Calculated properties

[PBEsol+D3(BJ)] zinc blende MgS: cell volume per atom = 21.9 Å^3/atom [expt.: MgS (Fm-3m): volume = 17.61 Å³/atom (diffraction)]
[r2SCAN] NbWMo4 (P-1): cell volume per atom = 16.0 Å^3/atom
[HSE06] In4BP2Sb3 (R3m): cell volume per atom = 27.7 Å^3/atom
[r2SCAN] InAl2NAs2 (P3m1): cell volume per atom = 20.1 Å^3/atom